Benchmark for CaFeOSe (Cmc21)

### Band gap
| source | value | notes |
|---|---|---|
| hybrid DFT (HSE06) | 3.03 eV | calculated |
| DFT (r2SCAN) | 1.33 eV | calculated |
| GW (G0W0@r²SCAN) | 1.91 eV | calculated |
| lab | 2.11 eV | polar orthorhombic layered polymorph (Cmc21), powder, diffuse reflectance UV-visible spectroscopy |